Compound & Symmetry & Functional & Result & measured \\
\hline
KCdSb & P4/nmm & DFT (PBEsol) & C$_{44}$ 9.82 GPa; Poisson's ratio (Voigt–Reuss–Hill average) 0.275; polycrystalline longitudinal sound velocity 2.951 km/s; v$_{t}$ (polycrystal) 1.645 km/s; Debye temperature derived from elastic moduli 173.3 K & longitudinal speed of sound = 2.688 km/s (tetragonal, ceramic, 300 K, ultrasonic echometer), transverse speed of sound = 1.565 km/s (tetragonal, ceramic, 300 K, ultrasonic echometer) \\
WSiO4 & I41md & HSE12s & volume per atom 9.2 Å³/atom & - \\